Computed values

Ti<sub>2</sub>TaVGe<sub>2</sub>Si<sub>6</sub> in C2, #5
functional: DFT-PBE
calculated band gap: 0.00 eV

InGaAlAs<sub>3</sub>(100) in Imm2, #44, 6.2 Å thick
functional: DFT-PBE
calculated band gap: 0.18 eV

Al6P5N in P31m
functional: DFT-HSE06
calculated band gap: 2.30 eV

YTh<sub>3</sub> in Pm-3m, #221
functional: DFT-PBEsol
calculated band gap: 0.00 eV

CoTa3S6 in P6322
functional: DFT-PBEsol
calculated band gap: 0.00 eV
observed: band gap = 0 eV (metallic, no gap)

Cd<sub>2</sub>ZnTe<sub>3</sub> in C2, #5
functional: HSE06@PBE
calculated band gap: 1.64 eV

W<sub>2</sub>MoS<sub>3</sub>Se<sub>3</sub> in Cm, #8, two-dimensional crystal, 2 ML
functional: rev-vdW-DF2
calculated band gap: 1.30 eV

YInB2N4 in Cm, (010) surface, 4.3 Å film
functional: HSE06@PBE
calculated band gap: 1.70 eV

Mg<sub>2</sub>GeSiN<sub>4</sub> in Pc, #7
functional: GLLB-SC
calculated band gap: 5.61 eV

SnPtSe4 in Imma, (110) surface, 8.2 Å film
functional: DFT-r2SCAN
calculated band gap: 0.45 eV

ordered InSb<sub>0.75</sub>P<sub>0.25</sub> in P-43m, #215
functional: B3PW91
remark: doubtful: the run may have ended in a false, metastable or unconverged electronic or spin state
calculated band gap: 0.00 eV

PbCdTe<sub>2</sub>(11-20) in R-3m, #166, 4.4 Å thick
functional: DFT (LDA)
calculated band gap: 0.95 eV

RuTe<sub>2</sub> in Pa-3, #205
functional: DFT-r2SCAN
calculated band gap: 0.31 eV
observed: band gap = 0.39 eV (single crystal, optical absorption)

PdPt3 in Pm-3m, (111) surface, 9.1 Å film
functional: DFT-PBEsol
calculated band gap: 0.00 eV

MnP-type VAs
functional: DFT-PBEsol
calculated band gap: 0.00 eV
observed: band gap = 0 eV (metallic, no gap)

In3P2Sb in I-4m2, (100) surface, 4.3 Å film
functional: DFT-PBEsol
calculated band gap: 1.03 eV